Computed values

With TASK, we obtain for InGa2P3 (#156) (at 8 GPa) a harmonic mean of the directional hole effective masses of 0.282 m₀.

With SevenNet-0 (machine-learned potential), we obtain for WHf4C5 (R-3m) a lowest ω_opt(Γ) (< 0 if imaginary) of 56.91 1/cm.

Calculations on Zr2Nb2MoC5 (#166) (biaxial ε∥ = -1.5%, (11-20) plane) with MACE-MPA-0 (machine-learned potential) yield a strain energy Es of 9.251 meV/atom and an average in-plane stress (tensile positive) of -8.418 GPa.

Calculations on Fe6CoPt (P4/mmm) (-0.8% biaxial strain in the (100) plane) with PBEsol yield a density of states within about 0.2 eV of the Fermi energy of 0.644 states/eV per atom, a spin polarisation near the Fermi level of -36.70 %, a maximum local spin moment of 2.684 Bohr magnetons, a strain energy Es of 2.038 meV/atom and an average in-plane stress (tensile positive) of -3.306 GPa.

Calculations on Ag2CuClBr2 (#156) with PBE yield a volume of 22.1 Å^3/atom.

With r2SCAN, we obtain for Ga3As2Sb (#156) a volume of 24.8 Å^3/atom.

With LAK, we obtain for Ag (metallic silver) (#229) (remark: doubtful) a density of states within about 0.2 eV of the Fermi energy of 0.271 states/eV per atom.

With MEAM (force field), we obtain for B2 CoFe (#221) ([001] axis strained uniaxially by +0.8%) a strain energy Es of 0.189 meV/atom and a uniaxial stress (+ tensile, − compressive) of 0.642 GPa.

As measured, Sr2GaSbO6 (Fm-3m) has a = 7.892 Å (cubic). As measured, Sr2GaSbO6 (tetragonal, I4/m) has a density of 6.22 g/cm³. Calculations on cubic double perovskite Sr2GaSbO6 with PBEsol yield an a-axis lattice constant of 7.883 Å, a D_calc of 6.273 g cm⁻³ and a mean distance to the closest neighbouring atom of 2.131 Å.

In experiments on unstrained K2CdSe2O6 (R-3m), the band gap is 4.77 eV (powder, UV-vis diffuse reflectance). Calculations on K2CdSe2O6 (#166) (biaxial ε∥ = +0.5%, (0001) plane) with HSE06@PBE yield a calculated energy gap of 4.98 eV.

With LDA, we obtain for Ti3Hf2C2N3 (Imm2) a calculated energy gap of 0.00 eV.

With PBE, we obtain for MgZnF4 (#141) (remark: doubtful) a harmonic mean of the directional hole effective masses of 2.442 m₀.

With MACE-MPA-0 (machine-learned potential), we obtain for KNa2PS4 (I-42m) a Voigt–Reuss–Hill shear modulus of 9.36 GPa, an E_VRH of 24.73 GPa, an elastic stiffness c11 of 45.82 GPa, an elastic stiffness c12 of 13.03 GPa, an elastic stiffness c13 of 16.26 GPa and an elastic stiffness c33 of 28.32 GPa.

Calculations on TiSnS4 (#156) (biaxial ε∥ = +2%, (0001) plane) with MACE-MPA-0+D3(BJ) (machine-learned potential) yield a strain energy Es of 8.251 meV/atom and an average in-plane stress (tensile positive) of 3.089 GPa.

Calculations on K3HI2 (#123) with r2SCAN+D3(BJ) (remark: doubtful: it includes the strain energy of another functional's geometry) yield a ΔEf of -1.25 eV/atom.

As measured, PtTe (P63/mmc) has a volume of 19.93 Å³/atom (diffraction). Calculations on PtTe (#225) with PBEsol yield a volume of 20.8 Å^3/atom.

Calculations on MnNiSSe (#26) with LDA yield a volume of 16.5 Å^3/atom.

When Mg2Pb (Fm-3m) is measured, the volume is 26.38 Å³/atom (293 K, diffraction). With PET-OMat-S (machine-learned potential), we obtain for Mg2Pb (dimagnesium plumbide) (#225) a volume of 27.5 Å^3/atom.

Experimentally, unstrained SiO2 (P1) has a volume of 14.74 Å³/atom (diffraction). Calculations on SiO2 (silicon(IV) oxide) (#1) (biaxial ε∥ = -0.5%, (001) plane) with Vashishta (force field) yield a volume of 16.8 Å^3/atom.

With PBEsol, we obtain for Hf2SnO6 (#71) a volume of 10.8 Å^3/atom.

With TPSS, we obtain for WNiP2 (#164) a density of states within about 0.2 eV of the Fermi energy of 0.237 states/eV per atom.

With r2SCAN, we obtain for RuMoN2 (#166) (at 8 GPa) a ΔV/V0 of -2.239 %.

Calculations on Pb2ZrTiO6 (lead zirconate titanate 50/50) (#25) (biaxial ε∥ = +1%, (010) plane) with r2SCAN yield a volume of 14.0 Å^3/atom.

With MACE-MPA-0+D3(BJ) (machine-learned potential), we obtain for Hf2ZrTiO8 (P-42m) a volume of 10.9 Å^3/atom.

Calculations on IrRhAl6 (#187) with r2SCAN yield a calculated energy gap of 0.00 eV.

With PBE+D3(BJ), we obtain for Hf3ZrS4Se4 (#156) ((0001) biaxial strain, ε∥ = +2.4%, ε⊥ = 0) a harmonic mean of the directional hole effective masses of 0.673 m₀, a strain energy Es of 11.97 meV/atom and an average in-plane stress (tensile positive) of 3.408 GPa.

Calculations on Sb2Se8I (#97) with PW91 yield a calculated energy gap of 0.00 eV.

Calculations on HfSnO4 (Pmmn) with r2SCAN yield a ΔEf of -2.72 eV/atom.

Calculations on Ba2AlNbO6 (barium aluminum niobate) (#225) with SevenNet-0+D3(BJ) (machine-learned potential) yield a lowest ω_opt(Γ) (< 0 if imaginary) of 127.5 1/cm.

Calculations on MgTl2CrF7 (#46) with PBE+U yield a total magnetic moment per atom of 0.27 μB per atom.

With PBEsol, we obtain for Hf2ZrNb2N5 (Immm) (+2.25% biaxial strain in the (001) plane) a longest N–neighbour distance in the first coordination sphere of 2.277 Å and a strain along the (001) plane normal of -1.813 %.

With MACE-MPA-0 (machine-learned potential), we obtain for TiTaNi2Si4 (#10) a Voigt–Reuss–Hill shear modulus of 69.73 GPa and an E_VRH of 183.0 GPa.